At the an independent-particle absorption spectrum (r2SCAN+U) level, α-cupric iodate shows a theoretical maximum solar cell efficiency for a film 100 nm thick of 9.2 %.
According to AFQMC on cohesion (with the RPA's size correction), magnesium aluminium oxide spinel (#227) has an auxiliary-field QMC cohesive energy E_coh of 6.16 eV per atom and a correlation fraction of the cohesive energy (E_coh^corr/E_coh) of 29 %. Experimentally, MgAl2O4 (Fd-3m) has a cohesive energy of 6.101 eV per atom.
At the r2SCAN level, Li1 O1 Rb1 (#62) shows a net spin moment of 0.00 μB per atom.
According to r2SCAN+rVV10, anti-ThCr2Si2-type La2BiO2 has a modulus of elasticity in shear of 34 GPa and a modulus of elasticity of 87 GPa.
According to r2SCAN with the coupling to phonons, Ca2Pd3 (Immm) has a linear specific heat coefficient γel (r2SCAN, incl. any SOC correction) of 4.04 mJ/(mol K²).
According to r2SCAN+rVV10, zinc-blende GaN (F-43m) has a modulus of elasticity in shear of 112 GPa and a modulus of elasticity of 284 GPa. In the lab, GaN (F-43m) shows a Young's modulus of 293 GPa (film, Berkovich nanoindentation). In the lab, GaN (P63mc) shows a shear modulus of 123 GPa (isotropic average of measured elastic constants).
At the r2SCAN+rVV10 level, Bi4 Te1 Y5 (#87) shows a modulus of elasticity in shear of 38 GPa and a modulus of elasticity of 95 GPa.
According to an optimally tuned hybrid with spin-orbit coupling, Pb(OH)Br (C2/m) has a calculated energy band gap of 3.91 eV.